Computed values

Task: estimate the PBEsol result for Al₇P₂As₂Sb₃ (Cm, #8).
Answer: unit cell dimension a 7.131 Å, unit-cell parameter b 4.117 Å and lattice constant c 23.76 Å

Task: estimate the PBEsol result for indium gallium aluminum nitride (In₂GaAl₂N₅) (R3m, #160).
Answer: unit cell dimension a 3.277 Å and lattice constant c 40.59 Å

Task: estimate the PBEsol result for carbon at the nitrogen position (site 2 of 6) in indium scandium nitride (InScN₂) (Cm, #8) (1/18 substitution).
Answer: unit cell dimension a 12.39 Å, unit-cell parameter b 3.560 Å, lattice constant c 8.261 Å, ⟨dNN⟩ (dopant site, 4-fold coordination) 2.182 Å and relative variation of the volume per atom 0.479 %

Q: What does PBEsol give for aluminum indium oxide (AlInO₃) (R3c, #161)?
A: The unit cell dimension a is 5.144 Å, the lattice constant c is 13.33 Å, the calculated density is 6.189 g/cm^3, the avg. NN distance rNN is 1.933 Å and the average nearest-neighbor distance around Al (CN = 6) is 1.939 Å.

Q: What does PBEsol give for scandium at the tungsten position in vacancy-ordered double perovskite cesium hexachlorotungstate(IV) (1/4 substitution)?
A: The unit cell dimension a is 10.21 Å, the ⟨dNN⟩ (dopant site, 6-fold coordination) is 2.482 Å and the relative variation of the volume per atom is 2.321 %.

Q: What does PBE+D3(BJ) give for indium at the magnesium position in MgAl₂SiO₆ (P3̄m1, #164) (1/4 substitution)?
A: The unit cell dimension a is 2.969 Å, the lattice constant c is 13.41 Å, the ⟨dNN⟩ (dopant site, 6-fold coordination) is 2.131 Å and the relative variation of the volume per atom is 0.742 %.

Q: What does r²SCAN give for wurtzite cadmium(II) oxide (P6₃mc, #186)?
A: The unit cell dimension a is 3.665 Å and the lattice constant c is 5.663 Å.

Q: What does PBEsol give for MgZnGe2Sb4 (I-4)?
A: The unit cell dimension a is 6.238 Å and the lattice constant c is 12.20 Å.

Task: estimate the PBEsol result for Ga6PAs3Sb2 (Cm).
Answer: unit cell dimension a 5.556 Å, unit-cell parameter b 5.326 Å, lattice constant c 16.43 Å and conventional unit cell angle β 90.13 deg

Task: estimate the PBE result for hafnium orthosilicate (HfSiO₄) (I4̄m2, #119) (+1% biaxial strain in the (001) plane, indexed on the ordered cell).
Answer: unit cell dimension a 5.888 Å and lattice constant c 8.117 Å

Task: estimate the r²SCAN result for tin at the arsenic position (next to 4 Al) in InAlAsSb (P3m1, #156) (16.7% Sn doping).
Answer: unit cell dimension a 4.343 Å, lattice constant c 21.66 Å, ⟨dNN⟩ (dopant site, 4-fold coordination) 2.703 Å and relative variation of the volume per atom 2.052 %

Task: estimate the PBEsol result for nitrogen at the carbon position (site 3 of 3) in hafnium carbide (Hf₈C₅) (R3̄m, #166) (1/10 substitution).
Answer: unit cell dimension a 6.498 Å, lattice constant c 15.79 Å, ⟨dNN⟩ (dopant site, 6-fold coordination) 2.281 Å and relative variation of the volume per atom -0.781 %

Q: What does r²SCAN give for cubic perovskite caesium cadmium bromide (Pm3̄m, #221)?
A: The unit cell dimension a is 5.545 Å, the calculated density is 4.724 g/cm^3, the avg. NN distance rNN is 3.002 Å and the average nearest-neighbor distance around Br (CN = 2) is 2.772 Å.
Measurements on it find a = 5.33 Å (diffraction). Measurements on CsCdBr3 (hexagonal, P63/mmc) find a density of 4.77 g/cm³.

Q: What does PBEsol give for ω-tungsten diboride?
A: The unit cell dimension a is 3.004 Å and the lattice constant c is 13.94 Å.
Experiment gives WB2 (P63/mmc) a = 2.984, c = 13.886 Å (polycrystal, powder XRD).

Task: estimate the PBEsol result for arsenic at the tellurium position (next to 3 Cd and 1 Mg) in MgCd₅Se₃Te₃ (P3m1, #156) (1/9 substitution).
Answer: unit cell dimension a 4.404 Å, lattice constant c 21.81 Å, ⟨dNN⟩ (dopant site, 4-fold coordination) 2.571 Å and relative variation of the volume per atom -1.433 %

Q: What does PBEsol give for a thin (101̄0)-oriented layer of elemental silver (Ag) (ca. 7 Å thick)?
A: The unit cell dimension a is 2.853 Å, the unit-cell parameter b is 9.442 Å, the avg. NN distance rNN is 2.830 Å and the geometric thickness (center to center of the outermost atoms) is 6.315 Å.

Q: What does PBEsol give for TaMoCo₆ intermetallic (P6̄m2, #187)?
A: The unit cell dimension a is 5.069 Å and the lattice constant c is 4.063 Å.

Q: What does rVV10 give for GeSb₂Se₄ (R3m, #160)?
A: The unit cell dimension a is 4.088 Å and the lattice constant c is 39.49 Å.

Q: What does PBE+D3(BJ) give for palladium thiophosphate (Pd₃P₂S₈) (P3̄m1, #164)?
A: The unit cell dimension a is 6.791 Å and the lattice constant c is 7.255 Å.
Measurements on it find a = 6.836, c = 7.239 Å (trigonal, single crystal).

Task: estimate the rev-vdW-DF2 result for SnBiSbTe4 (R3m).
Answer: unit cell dimension a 4.402 Å, lattice constant c 41.86 Å, calculated density 6.806 g/cm^3, avg. NN distance rNN 3.073 Å and avg. interlayer spacing 13.95 Å

Task: estimate the PBEsol result for HfZrTiN3 (P3m1) (under +1.5% of biaxial strain in the (0001) plane).
Answer: unit cell dimension a 3.184 Å and lattice constant c 7.543 Å

Q: What does PBEsol give for hafnium at the yttrium position in yttrium pyrogermanate (Y₂Ge₂O₇) (C2/m, #12) (1/6 substitution)?
A: The unit cell dimension a is 6.994 Å, the unit-cell parameter b is 8.932 Å, the lattice constant c is 4.933 Å, the ⟨dNN⟩ (dopant site, 6-fold coordination) is 2.077 Å and the relative variation of the volume per atom is -2.093 %.

Q: What does PBE+D3(BJ) give for tin at the antimony position (3-fold site) in antimony sulfide (Sb₂S₃) (Pnma, #62) (1/16 substitution)?
A: The unit cell dimension a is 11.14 Å, the unit-cell parameter b is 3.844 Å, the lattice constant c is 10.85 Å, the ⟨dNN⟩ (dopant site, 3-fold coordination) is 2.631 Å and the relative variation of the volume per atom is -0.564 %.

Q: What does PBE give for HgZnSSe (R3m, #160)?
A: The unit cell dimension a is 4.142 Å and the lattice constant c is 20.32 Å.